Crystal & Symmetry & Case & Functional & Remark & Result & experiment \\
\hline
YScSbAsO8 & I-4m2, No. 119 & - & MACE-MPA-0 (machine-learned potential) & - & volume 13.5 Å³/atom & - \\
Ga3AlN2SbP & Cm, No. 8 & - & PET-OMat-S (machine-learned potential) & - & volume 17.3 Å³/atom & - \\
KBrF6 & R-3, No. 148 & in the unit cell of KClF6 & r2SCAN & - & ⟨dNN⟩ 1.998 Å; average Br-site bond length (6 nearest neighbors) 1.878 Å & - \\
AgSbO3 & C2/m & - & r²SCAN-L & - & calculated Eg 0.36 eV & AgSbO3 (phase not stated): band gap 2.3 eV \\
SrCaW2O8 & I-4, No. 82 & - & r2SCAN & doubtful & average electron effective mass 3.31 m₀ & - \\
Cu7Ge & Fm-3m, No. 225 & - & WC & - & E_f -0.01 eV/atom & - \\
Cu2ZrSTe2 & C2/m, No. 12 & - & HISS+SOC & - & calculated lowest direct bandgap 1.187 eV & - \\
Mg2BeZn3Te6 & P3m1, No. 156 & - & LDA & - & average electron effective mass 0.11 m₀ & - \\
LaCo2Ag & P4/mmm, No. 123 & - & MACE-MPA-0 (machine-learned potential) & - & bulk modulus K 99 GPa & - \\
HgZnS2 & I-42d, No. 122 & - & MS-B86bl & doubtful: it includes the strain energy of another functional's geometry & E_f -0.38 eV/atom & - \\
Ni2AuAg & Fm-3m & - & BEEF-vdW & without LO-TO splitting & highest-frequency Γ mode without LO–TO splitting 195 cm-1 & - \\
YAt3 & Cmcm, No. 63 & - & PET-MAD-S 1.6+D3(BJ) (machine-learned potential) & - & E_f -1.44 eV/atom & - \\
CrAu8 & I4/mmm, No. 139 & - & MACE-MPA-0 (machine-learned potential) & - & E_f 0.02 eV/atom & - \\
AlSb & - & external pressure of 1 GPa & DD-RSH-CAM & - & calculated Eg 1.68 eV & AlSb (zincblende, F-43m) at ambient pressure: band gap 1.6 eV (0 K) \\
GaAs & - & - & GFN1-xTB (tight binding) & - & volume 24.1 Å³/atom & volume 22.59 Å³/atom (diffraction) \\
CdHg2SSe2 & Cmc21, No. 36 & - & Stillinger-Weber (force field) & - & lowest q = 0 optical phonon frequency ν_opt (minus sign if imaginary) 54.99 cm-1 & - \\
Ba2Sc2AsP & Imma, No. 74 & - & PBEsol & - & bulk modulus K 25 GPa & - \\
WS2 & P63/mmc, No. 194 & in the unit cell of WSe2 & r²SCAN+rVV10 & - & ⟨dNN⟩ 2.443 Å; average S-site bond length (3 nearest neighbors) 2.443 Å & - \\
InGaSSe & R3m, No. 160 & - & r²SCAN+D3(BJ) & - & average electron effective mass 0.18 m₀ & - \\
HfTiS6 & Pm, No. 6 & - & LDA+U & - & volume 18.5 Å³/atom & - \\
CaMgSe2 & P-4m2 & - & r2SCAN & - & volume 30.5 Å³/atom & - \\
Li3Tl2Br5 & C2/m, No. 12 & +0.5% biaxial strain parallel to (001) & r2SCAN & - & lattice parameter a 14.70 Å; b lattice parameter 4.240 Å; cell parameter along the c axis 10.13 Å; density 4.921 g/cm³; ⟨dNN⟩ 2.706 Å; minimum first-shell distance around Br 2.508 Å & - \\
MgAg5 & F-43m, No. 216 & - & r²SCAN-L & - & volume 19.2 Å³/atom & - \\
TaRhPtZn & I-4m2, No. 119 & - & HSE06 & - & E_f -0.79 eV/atom & - \\
InGa3Sb4 & Pmm2, No. 25 & - & SevenNet-0 (machine-learned potential) & - & volume 31.6 Å³/atom & - \\
PbInFeF6 & P3m1, No. 156 & - & LDA+U & - & net magnetic moment μ 0.56 μB/atom & - \\
Al5N2Sb3 & Imm2, No. 44 & - & r2SCAN & - & volume 19.7 Å³/atom & - \\
LiSr2BiO & P4/mmm, No. 123 & - & PBEsol & - & C44 45.70 GPa; Voigt-Reuss-Hill Poisson ratio ν_VRH 0.195; longitudinal wave speed cL in a polycrystal 4.131 km/s; transverse acoustic velocity vT in polycrystalline form 2.542 km/s; elastic-constant Debye temperature TD 292.1 K & - \\
W3SSe5 & P3m1, No. 156 & - & r²SCAN+rVV10 & without LO-TO splitting & highest-frequency Γ mode without LO–TO splitting 364 cm-1 & - \\
MgZnSn & P63mc, No. 186 & - & AM05 & - & E_f -0.07 eV/atom & - \\
ZrRhAs & F-43m, No. 216 & - & r2SCAN & - & density 7.982 g/cm³; ⟨dNN⟩ 2.629 Å; lattice parameter a 6.072 Å; average Zr-site bond length (4 nearest neighbors) 2.629 Å & - \\
BaNi2Cd & R-3m, No. 166 & - & HSE06 & - & lowest q = 0 optical phonon frequency ν_opt (minus sign if imaginary) 50.91 cm-1 & - \\